DFT results

Calculations on MgCdS2 (space group P3m1) with r²SCAN0 yield a calculated smallest direct gap of 4.071 eV.
Calculations on In2O3 (space group P3121, #152) (ε_biax = +1% in the (11-20) plane, all other strains zero) with PBE0@PBE yield a calculated smallest direct gap of 1.912 eV. Experimentally, unstrained In2O3 (Ia-3) has a band gap of 2.95 eV (ceramic, diffuse reflectance).
Calculations on In2Ga3AlP6 (space group P3m1) with HSE06@PBE yield a calculated smallest direct gap of 1.536 eV.
Calculations on Zn3Mg2S4Se (space group R3m, #160) (at the lattice parameters of Cd2Zn3S4Se) with DFT (PBEsol) yield a calculated smallest direct gap of 1.523 eV.